DFT results

According to LDA, Li₂MgZnSb₂ (P4̄m2, tetragonal) has an E_f of -0.46 eV/atom.
According to HSE06, RhPt (R3̄m, rhombohedral) (remark: without LO-TO splitting) has a highest-frequency Γ mode without LO–TO splitting of 237 1/cm.
At the r²SCAN level, zinc orthosilicate-II shows an a-axis lattice constant of 7.025 angstrom, a c of 6.450 angstrom, a crystallographic density Dx of 4.650 g/cm³ and a mean NN distance of 1.732 angstrom. Experiment gives it a = 7.007, c = 6.464 Å (diffraction structure refinement). Experiment gives Zn2SiO4 (willemite, R-3) a density of 3.9 g/cm³.
According to optB88-vdW, In₃Ga₂AsSb₄ (R3m, rhombohedral) has a DOS near EF (about ±0.2 eV) of 0.054 states/eV per atom.
At the MACE-MPA-0 (machine-learned potential) level, Ti₄N (Cmmm, orthorhombic) shows a bulk modulus B0 of 149 GPa.
At the MS-PBEl level, La₃AsS₂ (Immm, orthorhombic) shows an E_f of -2.02 eV/atom.
According to HSE06, Ir₂AgZn₄ (Cmmm, orthorhombic) (remark: doubtful: it includes the strain energy of another functional's geometry) has an E_f of -0.24 eV/atom.
At the HSEsol level, NbP₂ (niobium diphosphide) (C2/m, monoclinic) (+1% biaxial strain in the (001) plane, other dimensions held) shows an E_strained − E_unstrained of 4.218 meV per atom and a half-trace of the in-plane stress tensor (compression negative) of 4.262 GPa.
At the LAK level, LaTaO₄ (lanthanum orthotantalate) (P4/nbm, tetragonal) (remark: doubtful: it includes the strain energy of another functional's geometry) shows an E_f of -3.63 eV/atom.
According to rev-vdW-DF2, Ca2SCl2 (P-3m1) has a me* of 0.67 m_0.
At the r²SCAN level, HfPtPdAu (I4̄m2, tetragonal) shows a crystallographic density Dx of 16.96 g/cm³, a mean NN distance of 2.857 angstrom, an a-axis lattice constant of 4.058 angstrom, a c of 8.048 angstrom and a mean distance between the gold site and the 12 closest atoms of 2.861 angstrom.
At the r²SCAN level, CdZn₄STe₄ (I4̄, tetragonal) (on the lattice of MgZn4STe4) shows a lowest zone-centre optic mode frequency (negative when imaginary) of 58.11 1/cm, a mean electronic dielectric constant ε∞ of 7.499 and a polarization-averaged long-wavelength refractive index of 2.738.
According to r²SCAN, CaWO₄ (calcium wolframate) (I4₁/a, tetragonal) (-2% uniaxial strain along [001]) has an atomic volume of 12.8 Å^3/atom. In experiments on unstrained CaWO4 (I41/a), the volume is 13.04 Å³/atom (298 K, diffraction).
At the PBEsol level, InAlN₂ (Pmc2₁, orthorhombic) (-0.8% biaxial strain in the (010) plane) shows an atomic volume of 12.6 Å^3/atom.
According to PBEsol, ZrInSb₂ (Amm2, orthorhombic) has a room-temperature resistivity of 20.1 μΩ-cm.
At the r²SCAN level, CsRbAuBi (Ama2, orthorhombic) (on the lattice of CsKAuBi) shows a lowest zone-centre optic mode frequency (negative when imaginary) of 24.86 1/cm.
According to PBEsol, KInO₂ (P6₃/mmc, hexagonal) has an E_f of -1.65 eV/atom.
According to r2SCAN+D3(BJ), HfTi₂S₆ (P3̄1m, trigonal) (-1.5% biaxial strain in the (0001) plane) has an a-axis lattice constant of 5.944 angstrom, a c of 5.795 angstrom, a crystallographic density Dx of 4.369 g/cm³, a mean NN distance of 2.429 angstrom, a minimum first-shell distance around S of 2.420 angstrom and a longest S–X distance (X = first-shell neighbor) of 2.502 angstrom.
According to PET-MAD-S 1.6 (machine-learned potential), Pd₉AlIn₂ (Immm, orthorhombic) (+2.4% biaxial strain in the (001) plane) has a lowest zone-centre optic mode frequency (negative when imaginary) of 60.56 1/cm.
According to rev-vdW-DF2, Ba4Pt2ZnCuSb4 (Imm2) has a computed Eg of 0.00 eV.
According to MACE-MPA-0 (machine-learned potential), AgLa2 (P4/mmm) has a shear modulus (VRH average) of 17.96 GPa, an E_Hill of 46.52 GPa, an elastic stiffness coefficient c11 of 57.66 GPa, an elastic stiffness coefficient c12 of 27.07 GPa, an elastic stiffness coefficient c13 of 29.69 GPa and an elastic stiffness coefficient c33 of 51.98 GPa.
At the r²SCAN level, Mg₂PN₃ (Cmc2₁, orthorhombic) (+1% biaxial strain in the (100) plane) shows a longest N–X distance (X = first-shell neighbor) of 1.698 angstrom and an ε⊥ (normal to the (100) plane) of -0.647 %.
According to PBEsol, BaN₆ (barium diazide) (Fddd, orthorhombic) has a static dielectric constant of 6.7. In the lab, BaN6 (P21/m) shows a static permittivity of 7.7.
According to r²SCAN, HfTi₃Cu₂ (P4mm, tetragonal) has a DOS near EF (about ±0.2 eV) of 0.499 states/eV per atom, a direction-averaged Drude plasma frequency of 3.153 eV, a Drude plasma frequency for light polarized in the basal plane of 3.482 eV, a c-axis unscreened plasma energy of 2.361 eV, an orientation-averaged ρλ product of 18.74 10⁻¹⁶ Ω m² and a product of resistivity and electron mean free path in the ab plane of 15.14 10⁻¹⁶ Ω m².
At the rVV10 level, VWS₃Se (P3m1, trigonal) (on the lattice of TaWS3Se) shows a lowest zone-centre optic mode frequency (negative when imaginary) of 20.37 1/cm.
According to OFR2, CsNaLiSb (R3m, rhombohedral) has an E_f of -0.52 eV/atom.
According to HSE06, BaTiO₃ (barium metatitanate) (P2₁/m, monoclinic) has a computed minimum vertical band gap of 5.766 eV. In experiments on BaTiO3 (tetragonal, P4mm), the smallest direct gap is 3.13 eV (single crystal, 298 K, from k^2 extrapolation, optical absorption edge).
At the r²SCAN level, Sr₂Rh₃Sn (R3̄m, rhombohedral) shows a DOS near EF (about ±0.2 eV) of 0.530 states/eV per atom, a direction-averaged Drude plasma frequency of 3.858 eV, a Drude plasma frequency for light polarized in the basal plane of 3.485 eV, a c-axis unscreened plasma energy of 4.512 eV, an orientation-averaged ρλ product of 16.45 10⁻¹⁶ Ω m² and a product of resistivity and electron mean free path in the ab plane of 19.41 10⁻¹⁶ Ω m².
According to AM05, Y₂GaCu₃O₆ (C2/m, monoclinic) (remark: doubtful: it includes the strain energy of another functional's geometry) has an YCuO₂–GaCuO₂ mixing energy (R3̄m endmembers as reference) of 57.75 meV per atom.
According to PET-OMAD-S (machine-learned potential), CuAlTe₂ (copper aluminium ditelluride) (P4̄m2, tetragonal) has an atomic volume of 27.0 Å^3/atom.
According to r²SCAN, Sr₂PdZn (R3m, rhombohedral) (remark: doubtful) has a mean magnitude of the group velocity on the Fermi surface of 5.355 10⁵ m/s.
At the r²SCAN level, MnCo3Ga4 (P4/mmm) (+3% uniaxial strain along [001]) shows an average Poisson strain of -0.308 %.